HSE06 run on monoclinic BiGeSbTe4 [Pm], 2D form, 2-layer (remark: doubtful) finished: electron work function = 5.49 eV
r2SCAN+SOC run on hexagonal intermetallic Sc2HfZn6 [P6/mmm], (10-10)-oriented surface, 6.4 Å slab finished: electron work function = 4.27 eV
r²SCAN run on cubic intermetallic VWMoRu [F-43m], (110)-oriented surface, 6.5 Å slab finished: electron work function = 4.75 eV
GGA-PBEsol run on Y2C [P-3m1], (11-20) surface, 5.3 Å film finished: electron work function = 2.94 eV; vs experiment: Y2C (R-3m): work function 2.9 eV (polycrystal, photoelectron spectroscopy)
GGA-PBEsol run on hexagonal intermetallic SmPdZn [P-62m], (10-10)-oriented surface, 6.2 Å slab finished: electron work function = 2.79 eV
GGA-PBEsol run on monoclinic BaUTe4 (barium uranium telluride) [C2/m], (110)-oriented surface, 11.1 Å slab finished: electron work function = 4.39 eV
HISS+SOC run on intermetallic Au3Cu2, (001)-oriented film, t_film ≈ 13 Å, surface ∥ parent {111}_tet finished: electron work function = 4.84 eV
r²SCAN run on orthorhombic intermetallic TiNbRu3Al [Amm2], (010)-oriented surface, 6.4 Å slab finished: electron work function = 4.58 eV
GGA-PBEsol run on Sr2CuO2ClBr [I4mm], (100) surface, 3.9 Å film (remark: doubtful) finished: electron work function = 5.03 eV
r2SCAN+SOC run on Rh2In2Sn [P4/mbm], (100) surface, 10.6 Å film finished: electron work function = 4.47 eV
r2SCAN+SOC run on tetragonal intermetallic Ta2Mo [I4/mmm], (110)-oriented surface, 11.3 Å slab finished: electron work function = 4.75 eV
HSE06 run on monoclinic CLa6O5 [C2/m], (010)-oriented surface, 16.4 Å slab finished: electron work function = 2.64 eV
GGA-PBEsol run on tetragonal ErMn2Si2 (erbium manganese silicide) [I4/mmm], (100)-oriented surface, 7.7 Å slab finished: electron work function = 4.08 eV
GGA-PBEsol run on orthorhombic intermetallic Ti2Rh [Cmcm], (001)-oriented surface, 6.5 Å slab finished: electron work function = 4.40 eV
HSE06 run on TiFeCuAl [F-43m], (110) surface, 12.4 Å film finished: electron work function = 4.33 eV
HSE06 run on MoRu6, (001) film, about 12 Å thick ({210} on the underlying cubic axes) finished: electron work function = 4.21 eV
GGA-PBEsol run on tetragonal Br2Cl4Rb2Ru [I4/mmm], (100)-oriented surface, 7.1 Å slab finished: electron work function = 5.79 eV
r²SCAN run on tetragonal intermetallic TaAu5 [P4/mmm], (110)-oriented surface, 4.1 Å slab finished: electron work function = 4.91 eV
HSE06 run on tetragonal YZr2N3 (yttrium zirconium nitride) [I4/mmm], (001)-oriented surface, 13.9 Å slab (remark: doubtful) finished: electron work function = 2.08 eV
GGA-PBEsol run on ZrS (zirconium sulfide), (100)-oriented film, around 9 angstroms thick, outermost sulfur swapped out for selenium finished: electron work function = 3.58 eV
HSE12s run on cubic intermetallic MgZrIrIn [F-43m], (110)-oriented surface, 4.6 Å slab (remark: doubtful: the k-mesh, or the interpolation on it, may be too coarse) finished: electron work function = 3.85 eV
HISS run on Ti4TaAl5 [P4/mmm], (110) surface, 7.9 Å film finished: electron work function = 4.16 eV
r²SCAN run on Pt7Ag5 [P2/m], (100) surface, 5.9 Å film finished: electron work function = 5.18 eV
vdW-DF-C09 run on tetragonal IrLaOSb [P4/nmm], (100)-oriented surface, 8.4 Å slab finished: electron work function = 3.37 eV
HSE06 run on tetragonal intermetallic AgIn4 [I4/m], (110)-oriented surface, 14.6 Å slab (remark: doubtful: the cells may differ in a second way, such as a distortion that only some of them made, so their differences needn't come from the stated change) finished: electron work function = 4.02 eV
r2SCAN+SOC run on PtZn3 [I4/mmm], (100) surface, 3.7 Å film (remark: doubtful) finished: electron work function = 3.57 eV
HISS run on rhombohedral Y3Se2 (yttrium selenide) [R-3c], (10-11)-oriented surface, 8.5 Å slab finished: electron work function = 3.08 eV
r2SCAN+D3(BJ)-ATM+SOC run on La6GeTe3S2 [C2/m], (010) surface, 19.3 Å film finished: electron work function = 2.40 eV
HSE06 run on Sr2Cu3O5 [Cmmm], (100) surface, 7.8 Å film finished: electron work function = 4.61 eV
GGA-PBEsol run on tetragonal intermetallic LaIn6 [P4/nbm], (100)-oriented surface, 9.8 Å slab finished: electron work function = 3.86 eV
r²SCAN run on Ti5In, (010) film, about 12 Å thick, with Zr for the outermost Ti finished: electron work function = 4.17 eV
r²SCAN run on Pd8Al, (001) film, about 8 Å thick, with Si for the outermost Al finished: electron work function = 4.94 eV